DFT results

- Rb2Mg3S4 (Ibam): r2SCAN+rVV10 volume 25.9 Å³ per atom
- Mn8Fe3N8 (C2/m, monoclinic): r²SCAN volume 10.1 Å³ per atom
- Hf3Zr3MnBi2 (P-62m): r²SCAN volume 22.2 Å³ per atom
- CsAg2IBr2 (P21/m, monoclinic): r2SCAN+rVV10 volume 33.5 Å³ per atom
- BaSr2MnBr8 (P2/m, monoclinic): r2SCAN+U+rVV10 volume 35.3 Å³ per atom
- Ir2HfSn (P63/mmc, hexagonal): r²SCAN volume 18.0 Å³ per atom
- K3ScCl6 (R-3, rhombohedral): r2SCAN+rVV10 volume 31.1 Å³ per atom
- Ba2Pt4CuZn3 (P-4m2): r²SCAN volume 20.2 Å³ per atom
- Ba2MnPd4As3 (P-4m2, tetragonal): r²SCAN volume 21.1 Å³ per atom
- Rb3Fe2Se4 (Pnma, orthorhombic): r2SCAN+rVV10 volume 29.8 Å³ per atom [expt.: volume 30.38 Å³/atom (294 K, diffraction)]
- Ba2TbRuO6 (Fm-3m): r²SCAN volume 14.7 Å³ per atom
- Mo2Fe (I4/mcm, tetragonal): r²SCAN volume 14.1 Å³ per atom
- C10H18CdO9 (C2/c, monoclinic): r2SCAN+rVV10 volume 8.8 Å³ per atom
- VMnRh4Ga2 (P4/mmm, tetragonal): r²SCAN volume 13.7 Å³ per atom
- RhTeI (P21/m, monoclinic): r2SCAN+rVV10 volume 27.8 Å³ per atom
- SrAu2In3 (C2/m): r²SCAN volume 24.7 Å³ per atom
- La4Rh2Zn5 (P2/m, monoclinic): r²SCAN volume 23.5 Å³ per atom
- BiPa3S8 (R-3m, rhombohedral): r2SCAN+rVV10 volume 30.6 Å³ per atom
- CuMoC2O4NH5 (P-1, triclinic): r²SCAN volume 10.9 Å³ per atom
- Ba3Zn4Al4 (I-43m, cubic): r²SCAN volume 25.2 Å³ per atom
- LiNiRhO4 (Imma): r2SCAN+U volume 10.3 Å³ per atom
- LiPb2BrCl4 (C2/m, monoclinic): r2SCAN+rVV10 volume 24.8 Å³ per atom
- Ca4MgZn2 (R-3m, rhombohedral): r²SCAN volume 29.3 Å³ per atom
- RhIr2Si2 (P-3m1): r²SCAN volume 14.0 Å³ per atom